With MS0, we obtain for VCo3 (space group P63/mmc) (-3% biaxial strain in the (0001) plane) a DOS near E_F (about ±0.4 eV) of 0.590 states/eV per atom.
Calculations on rhombohedral LuOF (lutetium oxide fluoride) (space group #166) with hybrid DFT (HSE06) yield an elastic modulus C33 of 209.8 GPa, an elastic modulus C44 of 88.32 GPa, a Hill-averaged Poisson ratio of 0.299, a longitudinal sound velocity v_l (polycrystalline) of 5.127 km/s, a polycrystalline shear wave velocity of 2.743 km/s and a Debye temperature (elastic) of 392.6 K.
With MACE-MPA-0 (machine-learned potential), we obtain for trigonal Sn4CuAuPd2 (space group #164) an average volume per atom of 21 A^3/atom.
Calculations on C4H4O2 (space group P-1) (at 1 GPa) with HSE06+D3 yield an average volume per atom of 9 A^3/atom. When C4H4O2 (P-1) at ambient pressure is measured, the volume is 9.67 Å³/atom (298 K, diffraction).
With DFT (r2SCAN), we obtain for tetragonal Sr2AlNbO6 (strontium aluminum niobate) (space group #123) (remark: doubtful) an electron effective mass of 0.43 m0.
With AM05, we obtain for tetragonal AlMn4 (space group #87) a DOS near E_F (about ±0.2 eV) of 1.320 states/eV per atom.
With SOGGA, we obtain for monoclinic TiHf2Se6 (space group #12) a DOS near E_F (about ±0.2 eV) of 0.140 states/eV per atom.
With DFT-PBEsol, we obtain for rhombohedral ZnSn4SeTe4 (space group #160) (lattice fixed to that of Pb4ZnSeTe4) (remark: doubtful: a control may not isolate what it is meant to, or may not be quite as described) a computed energy band gap of 0.2 eV.
With DFT (r2SCAN), we obtain for tetragonal PtPdSi2 (space group #99) (under uniaxial strain of -1% in the [100] direction) an average volume per atom of 14 A^3/atom.
Calculations on orthorhombic Rh2Cr (space group #62) with DFT (LDA) (remark: doubtful: it includes the strain energy of another functional's geometry) yield a formation energy from the elements of -0.1 eV atom⁻¹.
Calculations on monoclinic C10H9NO2 (space group #4) with r²SCAN+D3(BJ) yield a computed energy band gap of 3.0 eV.
With DFT (r2SCAN), we obtain for tetragonal NiRu3Hf8 (space group #123) a K_0 of 151 GPa.
With DFT-PBEsol, we obtain for monoclinic ZnSnPb2S4 (space group #6) (remark: doubtful) a directionally averaged hole effective mass (harmonic mean) of 0.544 m0.
With r²SCAN+D3(BJ), we obtain for triclinic C16H10HgN4O2 (space group #2) (at 4.5 GPa) a lattice parameter a of 4.433 Å, a unit cell dimension b of 6.729 Å, a cell parameter along the c axis of 10.59 Å, a mass density of 2.848 g/cm^3, an average nearest-neighbor distance of 1.193 Å and a distance from carbon to the closest atom in its first coordination shell of 1.078 Å. Measurements on C16H10HgN4O2 (P-1) find a = 4.555, b = 7.537, c = 10.635 Å (single crystal, 85 K, single-crystal X-ray diffraction, on the paper's own axes).
Calculations on tetragonal Ca2SnO4 (dicalcium stannate) (space group #139) (at 16 GPa) with mBJ yield a computed energy band gap of 5.6 eV. When Ca2SnO4 (Pbam) at ambient pressure is measured, the band gap is 5.05 eV.
Calculations on HgO (space group P3221) (+2% uniaxial strain along [11-20]) with PET-OMAD-S+D3(BJ) (machine-learned potential) yield an average volume per atom of 15 A^3/atom. Measurements on unstrained HgO (Imm2) find a volume of 16.13 Å³/atom (diffraction).
Calculations on orthorhombic C5H3I2N (space group #42) (at 2 GPa) with HSE06+D3 yield a lattice parameter a of 6.439 Å, a unit cell dimension b of 16.57 Å, a cell parameter along the c axis of 6.011 Å, a mass density of 3.428 g/cm^3, an average nearest-neighbor distance of 1.329 Å and a distance from iodine to the closest atom in its first coordination shell of 2.090 Å. Measurements on C5H3I2N (Fmm2) find a = 6.804, b = 17.011, c = 6.196 Å (148 K, diffraction, on the paper's own axes).
Calculations on orthorhombic As2S3 (arsenious sulfide) (space group #62) with r²SCANh yield a computed energy band gap of 1.8 eV. Experiment gives As2S3 (amorphous) an optical gap of 2.26 eV (298 K, photon energy where absorption coefficient is 100 cm-1).
Calculations on Co2AlGe (space group Fm-3m) with WC yield a DOS near E_F (about ±0.2 eV) of 0.376 states/eV per atom, a ⟨v_F⟩ of 5.003 10⁵ m/s, an electron spin polarization in an energy window around E_F of 42.10 % and a maximum local spin moment of 0.606 μB.
Calculations on B2 strontium monoxide (at 5 GPa) with rSCAN (remark: doubtful) yield a directionally averaged hole effective mass (harmonic mean) of 0.751 m0.
Calculations on rhombohedral Hg3Cd4S2Se5 (space group #160) with DFT (r2SCAN) yield a mass density of 7.909 g/cm^3, an average nearest-neighbor distance of 2.807 Å, a lattice parameter a of 3.998 Å, a cell parameter along the c axis of 68.73 Å and a mean Hg-site bond distance (CN = 6) of 2.835 Å.
With MACE-MPA-0 (machine-learned potential), we obtain for hexagonal Sc2CuInO4 (space group #187) a K_0 of 132 GPa.
Calculations on cubic InWCl6 (space group #216) with vdW-DF3-opt1 yield a DOS near E_F (about ±0.2 eV) of 0.928 states/eV per atom.
With HSE12s, we obtain for RbY2TlSe4 (space group P-6m2) a computed energy band gap of 2.4 eV.